Computed values

At the r2SCAN, without spin-orbit coupling, over all directions level, rhombohedral lead metagermanate (R-3) shows an electron effective mass m* of 0.61 m_e.

According to r2SCAN+rVV10, monoclinic nickel phosphorus triselenide (C2/m) has an E_f of -0.28 eV per atom.

At the r2SCAN+rVV10 level, rhombohedral K3GdBr3Cl3 (R3) shows a shear modulus of elasticity of 5 GPa and an elastic modulus (E) of 14 GPa.

At the r2SCAN meta-GGA level, monoclinic Sc5O7 (C2/m) shows an E_f of -3.68 eV per atom.

According to r2SCAN meta-GGA, orthorhombic NbMo2 (Fmmm) has a ρ_calc of 9.65 g/cm³, an energy above the convex hull of competing phases of 45 meV per atom, a crystal binding energy relative to isolated atoms of 5.97 eV per atom and a density of states at the Fermi level of 0.52 per eV per atom.

According to r2SCAN meta-GGA, tetragonal Sc2SiTe (I41/amd) has a volume of 23.2 A^3/atom.

According to r2SCAN meta-GGA, trigonal MnFe4Ga (P3m1) has a maximum on-site magnetic moment of 2.65 μ_B, a volume magnetization μ0M of 2.00 T, a magnitude of the spin polarisation P at the Fermi energy of 4 % and a magnetic energy difference ΔE = E_other − EFM (lowest-energy other order) of 40 meV per magnetic atom.

According to r2SCAN meta-GGA, the (312) surface plane of tetragonal dihafnium silicide (I4/mcm) has an E_vac − EF of 3.81 eV.

At the r2SCAN meta-GGA level, brown phase BaNd2CuO5 (remark: 4f moments left out; the magnetic order is undecided) shows a net magnetization of 0.11 μ_B/atom.

At the r2SCAN meta-GGA level, a neutral antimony vacancy in monoclinic Rh4SnSb3 (Pm) shows a change in net spin moment caused by a single vacancy of 0.00 μ_B.

At the r2SCAN meta-GGA level, tetragonal Ti3Ge (P42/n) shows an elongation of the equilibrium crystal shape of 1.05, a degree of flatness of the equilibrium particle shape of 1, a Wulff area ratio A_{hkl}/A_total for the dominant form of 33 %, an area-weighted mean surface energy from the Wulff construction of 1.883 J m⁻², a formation energy ΔEf for a 5 nm crystallite of -0.248 eV per atom and an equilibrium morphology sphericity of 0.96.

At the r2SCAN meta-GGA level, monoclinic Mo6Fe3NiN2 (P21) shows a shear modulus of elasticity of 103 GPa and an elastic modulus (E) of 274 GPa.

According to r2SCAN meta-GGA, the (31-1) surface of Mg8In7RuF40 (C2) (remark: may be polar) has a surface energy per unit area of 0.70 J m⁻².

At the r2SCAN meta-GGA level, tetragonal ScVGe (I4/mmm) shows a shear modulus of elasticity of 60 GPa and an elastic modulus (E) of 149 GPa.

According to r2SCAN meta-GGA, tetragonal KCaAs (P4/nmm) has a volume of 33.3 A^3/atom.

At the HSE06 hybrid DFT level, ZnP2 (C2/c) shows a theoretical E_gap of 1.35 eV. In experiments on ZnP2 (P41212), the band gap is 2.22 eV (4.2 K, indirect absorption edge).